Simulation summary

Formula, Symmetry, System, Functional, Remark, Calculated band-gap energy [eV], experiment
CuCdAlTe3, Cm, "(010) surface, 8.7 Å film", DFT-PBEsol, -, 1.02, -
Ruddlesden-Popper Sr2TiO4, I4/mmm, "(001) surface, 18.8 Å film", DFT-PBEsol, -, 1.98, "bulk Sr2TiO4 (I4/mmm): band gap 3.52 eV (powder, 295 K, diffuse reflectance)"
CaMg2Y3, No. 123, -, r²SCAN+SOC, -, 0.00, -
Sc2AsPO6, No. 160, -, DFT-r2SCAN, -, 3.91, -
RaCd2P2, P-3m1, "(11-20) surface, 8.8 Å film", DFT-r2SCAN, -, 0.93, -
WPd3, -, "(100) film, about 9 Å thick ({0001} on the underlying hexagonal axes), with Ni for the outermost Pd", DFT-HSE06, -, 0.00, -
Cd2OS, Cm, "(010) surface, 3.9 Å film", DFT-HSE06, -, 2.99, -
(110)-oriented MgRuCoSi surface, No. 216, film thickness 12.3 Å, BEEF-vdW, -, 0.00, -
(11-20)-oriented BaSrCu2Si2 surface, No. 164, film thickness 6.1 Å, DFT (LDA), -, 0.00, -
GaAlAsSb, Pmc21, "(010) surface, 14.4 Å film", HSE12s, -, 0.95, -
(010)-oriented Ga5Ge surface, No. 65, film thickness 6.0 Å, DFT-HSE06, -, 0.00, -
(010)-oriented InGaS2 surface, No. 11, film thickness 7.3 Å, GW (G₀W₀@PBEsol), -, 3.23, -
(110)-oriented Y3PdZn2 surface, No. 123, film thickness 9.9 Å, r²SCAN+SOC, -, 0.00, -
(11-20)-oriented Nb4AlSiC2 surface, No. 187, film thickness 6.3 Å, HISS, -, 0.00, -
(100)-oriented HfCo4As2 surface, No. 136, film thickness 10.4 Å, DFT-HSE06, -, 0.00, -
(100)-oriented CaZnGa3 surface, No. 119, film thickness 6.2 Å, r²SCAN+D4, -, 0.00, -
(11-20)-oriented Sc2PAs surface, No. 194, film thickness 7.5 Å, DFT-r2SCAN, -, 0.17, -
MgPdAu6, Fmmm, "(110) surface, 9.3 Å film", DFT-HSE06, -, 0.00, -
VSn, P6/mmm, "(10-11) surface, 7.6 Å film", DFT (LDA), -, 0.00, -
Pd2AuBi, -, "(110) film, t ≈ 9 Å, outermost Au atoms replaced with Pt", DFT-r2SCAN, -, 0.00, -
VFe2Pt9, No. 123, -, DFT-r2SCAN, -, 0.00, -
Tl2HgSiTe4, No. 121, -, DFT-HSE06, -, 1.22, -
LiLaAg2P2, P-3m1, "(10-10) surface, 3.7 Å film", DFT-HSE06, doubtful: the gap is so narrow that the bands may be crossed or inverted, 0.11, -
Cs2TlCl5, No. 107, -, GW (G₀W₀@r²SCAN), -, 4.97, -